At the r2SCAN meta-GGA level, Pd3NiZn2 (No. 65) (remark: doubtful) shows a volume of 13.5 Å3/atom.
At the rev-vdW-DF2 level, Hf3TiSe8 (No. 166) shows a volume of 24.8 Å3/atom.
At the PET-OMat-S (machine-learned potential) level, Hf4CN (No. 109) shows a volume of 15.9 Å3/atom.
According to PET-OMat-S (machine-learned potential), NbCrTe5 (No. 11) has a volume of 28.2 Å3/atom.
At the GGA-PBEsol level, Zr6MoRh (I4/mmm) shows a volume of 19.7 Å3/atom.
According to PET-MAD-S 1.6 (machine-learned potential), YB (No. 63) has a volume of 18.1 Å3/atom.
When CaZnSn (P63mc) is measured, the volume is 23.86 Å³/atom (diffraction). At the GGA-PBEsol level, CaZnSn (No. 186) shows a volume of 22.8 Å3/atom.
At the HSE06 hybrid DFT level, SnPbGe4Si10 (No. 38) shows a volume of 22.5 Å3/atom.
At the PET-MAD-S 1.6 (machine-learned potential) level, TaMo5 (No. 12) shows a volume of 16.1 Å3/atom.
According to MACE-MPA-0 (machine-learned potential), Cu8As (No. 139) has a volume of 12.5 Å3/atom.
According to r2SCAN meta-GGA, TiNbRu2 (No. 123) has a volume of 15.1 Å3/atom.
In experiments on KAuSe (Cmcm), the volume is 29.27 Å³/atom (diffraction). According to GGA-PBEsol, KAuSe (Cmcm) has a volume of 29.2 Å3/atom.
At the PET-OMat-S (machine-learned potential) level, Cd3SSeTe (No. 44) shows a volume of 30.6 Å3/atom.
According to GGA-PBEsol, Cd4LaLi (Pmma) has a volume of 22.2 Å3/atom.
According to r2SCAN meta-GGA, Yb3GdCu8 (No. 115) has a volume of 16.2 Å3/atom.
According to SevenNet-l3i5 (machine-learned potential), La2Ru3Ni (No. 166) has a volume of 18.6 Å3/atom.